{"formula": "Ag2 Pd1 Pt1", "sg": "F222, #22", "xc": "HISS", "V/N [Å³ per atom]": 16.2}
{"formula": "SrGeF6", "sg": "Fm-3m", "xc": "SevenNet-0 (machine-learned potential)", "V/N [Å³ per atom]": 19.1}
{"formula": "AuCdCuZn", "sg": "F-43m", "xc": "DFT-r2SCAN", "V/N [Å³ per atom]": 15.6}
{"formula": "Au4 In1 Y1", "sg": "Cmmm, #65", "xc": "PET-OMat-S (machine-learned potential)", "V/N [Å³ per atom]": 20.2}
{"formula": "Ga2O3", "sg": "R3m", "xc": "PET-OMat-S (machine-learned potential)", "V/N [Å³ per atom]": 10.7, "experimental value": "Ga2O3 (C2/m): volume 10.44 Å³/atom (273 K, diffraction)"}
{"formula": "Ca1 S2 Sc1", "sg": "P4/mmm, #123", "xc": "DFT-r2SCAN", "V/N [Å³ per atom]": 20.0}
{"formula": "C1 Ga1 O1 Y1", "sg": "R-3m, #166", "case": "under uniaxial strain of -1.5% in the [1-100] direction", "xc": "DFT-PBEsol", "V/N [Å³ per atom]": 13.3}
{"formula": "Au1 In1 Sb1", "sg": "P3m1, #156", "xc": "DFT-PBEsol", "V/N [Å³ per atom]": 24.2}